cubic Cs2PdH6 (Fm-3m, No. 225); r2SCAN; average volume per atom: 20.3 Å3/atom
LiCdIrH6 (F-43m); r2SCAN; average volume per atom: 8.7 Å3/atom
rhombohedral Cd4ZnSe2Te3 (R3m, No. 160); HSE06; average volume per atom: 31.5 Å3/atom
scheelite-type lead tungsten oxide, I41/a starting geometry; optB88-vdW; average volume per atom: 15.1 Å3/atom; vs expt.: volume = 15.04 Å³/atom (290 K, diffraction)